First-principles data

ordered MgS<sub>0.2</sub>Se<sub>0.8</sub> (space group No. 119) by DFT (PBEsol) => calculated minimum direct band gap 2.594 eV
tin zirconium sulfide SnZrS<sub>3</sub> (space group No. 160) by HSE06@PBE => calculated minimum direct band gap 2.355 eV; vs expt.: SnZrS3 (Pnma): band gap 1.16 eV (powder, optical measurement)
nitratine (NaNO3) (space group R-3c), at 6 GPa by HSE06@PBE => calculated minimum direct band gap 5.519 eV
GaCuPCl (space group No. 160), ε_[0001] = +1.5%, uniaxial by GLLB-SC => calculated minimum direct band gap 2.586 eV
SnGe<sub>3</sub>Si<sub>2</sub>N<sub>8</sub> (space group No. 6) by DFT (PBEsol) => calculated minimum direct band gap 2.186 eV
alpha-quartz-type aluminium phosphate, ε_[11-20] = +1.5%, uniaxial by PBE0@PBE => calculated minimum direct band gap 8.443 eV
Au<sub>3</sub>RbPI (space group No. 156) by DFT (PBEsol) (remark: doubtful: the gap is so narrow that the bands may be crossed or inverted) => calculated minimum direct band gap 0.487 eV
bismuth(III) selenide, 2D form by WC => calculated minimum direct band gap 1.226 eV
indium aluminum gallium arsenide In<sub>2</sub>AlGaAs<sub>4</sub> (space group No. 156), under an applied pressure of 1.5 GPa by hybrid DFT (HSE06) => calculated minimum direct band gap 0.952 eV
tetragonal BTO (space group No. 99), [110] axis strained by +2.4%, remaining dimensions unchanged by DFT (r2SCAN) => calculated minimum direct band gap 2.502 eV; vs expt.: unstrained BaTiO3 (tetragonal, P4mm): smallest direct gap 3.05 eV (single crystal, 298 K, from k^2 extrapolation, optical absorption edge)
indium gallium scandium nitride InGa<sub>2</sub>ScN<sub>4</sub> (space group No. 111), ε_[100] = +2%, uniaxial by GLLB-SC => calculated minimum direct band gap 3.131 eV
ordered Ga<sub>0.75</sub>Al<sub>0.25</sub>N (space group No. 6), -3% (001) biaxial strain by PBE0@PBE => calculated minimum direct band gap 4.373 eV; vs expt.: Ga0.75Al0.25N (alloy, P63mc): band gap 3.95 eV (film, 106 nm, 300 K, spectroscopic ellipsometry)
ordered CdSe<sub>0.5</sub>Te<sub>0.5</sub> (space group No. 156), +0.75% (0001) biaxial strain by HSE06@PBE => calculated minimum direct band gap 0.864 eV
ZrSi<sub>2</sub>O<sub>6</sub> (space group No. 21) by optB88-vdW => calculated minimum direct band gap 5.208 eV
delafossite AgAlO2 (space group R-3m) by GW (G₀W₀@PBEsol) => calculated minimum direct band gap 2.833 eV
MgPbSSe (space group R3m), -2.4% biaxial strain in the (11-20) plane by GW (G₀W₀@PBE) => calculated minimum direct band gap 1.592 eV